Computed values

LiTiCoSi (space group F-43m) was studied in r2SCAN+rVV10, where its highest zone-centre vibrational wavenumber excluding the longitudinal-optical (LO) shift equals 533 cm^-1, its position of the strongest IR band equals 267 cm^-1, its relative contribution of the strongest band to the total infrared intensity equals 97 %, its IIR of the most intense line equals 2903 km/mol per formula unit and its summed intensity of all IR-active modes per unit volume equals 64.81 km/mol per Å³.
Cs2ZnGeCl6 (space group R3m) was studied in r2SCAN+rVV10, where its volume per atom equals 33.3 A^3/atom.
Within DFT-PBEsol, NaCo(CO3)2 (space group R-3) is found to have an enthalpy of formation of -1.45 eV per atom.
Within r2SCAN+rVV10, Ba3NbBi5 (space group P63/mcm) is found to have an energy above the lowest-energy combination of other phases of 78 meV per atom and a N(EF) of 0.58 per eV per atom.
Within DFT-PBEsol, Y2Mg3Pd (space group P4/mmm) is found to have a volume per atom of 23.6 A^3/atom.
4H-SnSe2 was studied in r2SCAN+rVV10, where its volume per atom equals 26.3 A^3/atom. In experiments on SnSe2 (P-3m1), the volume is 25.73 Å³/atom (diffraction).
Within DFT-r2SCAN, Ca4BN3H2 (space group R-3m) is found to have an enthalpy of formation of -1.05 eV per atom.
Within a constant relaxation time in r2SCAN with spin-orbit coupling, Li3AlP2 (space group P-4m2) (temperature: 600, doping: 20) is found to have a constant-relaxation-time thermoelectric power for 10²⁰ electrons/cm³ at 600 K of -187 μV K⁻¹ and a p-type Seebeck coefficient S (CRTA, p = 10²⁰ cm⁻³, T = 600 K) of 258 μV K⁻¹.
AgCuSe (space group Cmcm) was studied in DFT-HSE06, where its theoretical band-gap energy equals 0.96 eV.
Within HSE06+D3, beta-HgS is found to have a theoretical minimum vertical gap between the valence and conduction bands of 0.43 eV, a density ρ of 7.75 g cm⁻³ and an energy above the lowest-energy combination of other phases of 9 meV per atom. When it is measured, the density is 7.7 g/cm³ (zincblende, 300 K). When HgS (F-43m) is measured, the optical gap is 0.54 eV (film, absorption edge from transmission and reflection).
Within DFT-r2SCAN, Sr3Ge2C6H3 (space group R3m) is found to have a r2SCAN resistivity of a square wire of width 8 nm at room temperature of 27.0 μΩ·cm.
YTeSe (space group Cmcm) was studied in r2SCAN+rVV10, where its density ρ equals 5.88 g cm⁻³, its energy above the lowest-energy combination of other phases equals 46 meV per atom, its cohesive energy (E_coh) equals 4.84 eV per atom and its N(EF) equals 0.15 per eV per atom.
Within DFT-r2SCAN, Ca3AlN (space group Pm-3m) is found to have a volume per atom of 23.4 A^3/atom.
Within r2SCAN, of the electrons alone, at long wavelengths, Sc(SCN)S (space group P21/m) is found to have a birefringence δ of 0.291 and a refractive index (RI) of 2.109.
L12 YAl3 (wavelength: 633, thickness: 10) was studied in DFT-PBE, where its minimum plasma energy over polarizations equals 5.76 eV, its lowest plasmon energy ħω_pl equals 14.24 eV, its reflectance (633 nm) equals 64 %, its quasi-static Q_LSPR (−ε1/ε2) at 633 nm equals 0.00, its CIE 1976 lightness (L*) equals 86 and its color coordinate a* equals -3.
Within DD-r2SCANH, LiN3 (space group C2/m) is found to have a theoretical band-gap energy of 6.83 eV.
NaBiS2 (space group C2/c) was studied in DFT-r2SCAN, where its low-frequency dielectric constant equals 38.2.
Within r2SCAN+rVV10, Au2HgAs2 (space group Cmcm) is found to have an enthalpy of formation of 0.00 eV per atom.
NaMnSb (space group P4/nmm) (start: r²SCAN) was studied in G₀W₀@r2SCAN, where its G₀W₀(r²SCAN) bandgap equals 1.30 eV, its minimum direct quasiparticle gap within a single spin channel (G_0W_0, r²SCAN starting point) equals 1.73 eV, its exchange splitting of the conduction band minimum from G0W0 on top of r2SCAN equals 0.00 eV and its exchange splitting of the valence band maximum from G₀W₀ on top of r²SCAN equals 0.00 eV.
Within r2SCAN+rVV10, NaTaSeF4 (space group Cc) is found to have a volume per atom of 17.9 A^3/atom.
NaHg2AlBr6 (space group P1) was studied in DFT-HSE06, where its theoretical minimum vertical gap between the valence and conduction bands equals 4.05 eV.
Within DD-r2SCANH with spin-orbit coupling, KZnAsO4 (space group Cc) is found to have a smallest vertical gap relative to the band gap Eg, both from DD-r2SCANH of 0.07 eV.
Within DFT-r2SCAN, B2 YZn (space group Pm-3m) is found to have a net spin moment of 0.00 Bohr magnetons per atom.
Within DFT-r2SCAN, CaHgOBr2 (space group C2/m) is found to have a volume per atom of 24.2 A^3/atom.
Within DFT-r2SCAN, CuSi4P3 (space group R3m) is found to have a volume per atom of 18.3 A^3/atom.
KCoClF3 (space group P4bm) was studied in DFT-HSE06, where its theoretical minimum vertical gap between the valence and conduction bands equals 2.40 eV.
RbZn4AsP2 (space group P4/mmm) was studied in DFT-HSE06, where its volume per atom equals 21.8 A^3/atom.
BaTaO2N (space group Pmc21) was studied in DFT-r2SCAN, where its net spin moment equals 0.00 Bohr magnetons per atom.
ordered Cs0.5K0.5MgF3 (space group Pm-3m) was studied in DFT-r2SCAN, where its volume per atom equals 13.7 A^3/atom.
Within DFT-r2SCAN, Heusler Co2FeIn is found to have a net spin moment of 1.38 Bohr magnetons per atom.
Within DFT-r2SCAN, antiperovskite Ca3PbO (space group Pm-3m) is found to have an ion-clamped dielectric constant (r²SCAN) of 18.79.
Within r2SCAN+D4, cooperite (PtS) is found to have a DOS effective mass of electrons mde of 1.15 m_e, a closest approach in energy of the next band to the lowest conduction band in the vicinity of the CBM of 0.84 eV, a lightest principal electron mass of 0.65 m_e, an effective electron mass mn* in the direction of largest mass of 1.21 m_e, an interband spacing to the next-higher band at the electron band edge of 0.84 eV and a hole density-of-states effective mass of 3.13 m_e.